Calculated properties

[PBEsol] orthorhombic LuFeO3 (space group Pnma), (100) surface, 11.0 Å film (remark: doubtful): work function = 4.6 eV [measured: LuFeO3 (hexagonal, P63cm): work function = 4.6 eV (film, (001) face, UPS)]
[HSE12s] Y3AlSe2, (001) film, about 13 Å thick (on the ordered crystal's own axes), with Lu for the outermost Y: work function = 2.8 eV
[HSE06] orthorhombic EuIrSn₂ (space group #63), (010) surface, 5.5 Å film: work function = 3.3 eV
[r2SCAN] tetragonal Ta₅Ru₃ (space group #123), (110) surface, 11.2 Å film: work function = 4.5 eV
[LDA] AuBi, (10-10) film, about 12 Å thick, with Pb for the outermost Bi: work function = 4.0 eV
[PBEsol] orthorhombic ZrIr₆Al₅ (space group #65), (010) surface, 6.3 Å film: work function = 5.0 eV
[HISS] tetragonal Mn₂Fe₅Al (space group #139), (100) surface, 5.8 Å film (remark: doubtful): work function = 4.5 eV
[PBEsol] ZrPd₂Cu, (100)-oriented film, about 8 Å thick ({110} on the underlying tetragonal axes), with Au for the outermost Cu: work function = 4.4 eV
[HSEsol] rhombohedral MgAg₃Ga₃ (space group #166), (101̄1) surface, 12.6 Å film: work function = 4.4 eV
[PBEsol] monoclinic Nb₅GaSn₂ (space group #15), (100) surface, 10.6 Å film: work function = 4.4 eV
[PBEsol] orthorhombic ordered Ta₀.₅Nb₀.₅W₃ (space group #44), (010) surface, 4.5 Å film: work function = 4.7 eV
[rev-vdW-DF2] trigonal HfSeTe (space group #164), 2D sheet, 2 layers (remark: doubtful): work function = 5.0 eV
[HSE12s] BaCu2Al, (10-10) film, about 7 Å thick (on the ordered crystal's own axes): work function = 3.0 eV
[r2SCAN] Nb₂CSe₂, Si atom occupying a C lattice site (Si_C) in a sheet, 1 in 9 (remark: doubtful): work function = 5.2 eV
[r2SCAN] Cu₂Al, (101̄0)-oriented film, about 11 Å thick ({211} on the underlying cubic axes): work function = 4.5 eV
[HSE06] tetragonal Ca₂MgCu₄ (space group #140), (101) surface, 12.0 Å film: work function = 3.3 eV